Calculated properties

Fe2CoGe (P4/mmm), -1% biaxial strain in the (100) plane / optB88-vdW / net magnetic moment: 1.31 μB per atom [measured: unstrained Fe2CoGe (F-43m): saturation moment per atom = 1.25 μB (polycrystal, 5 K, SQUID magnetometry at 5 T)]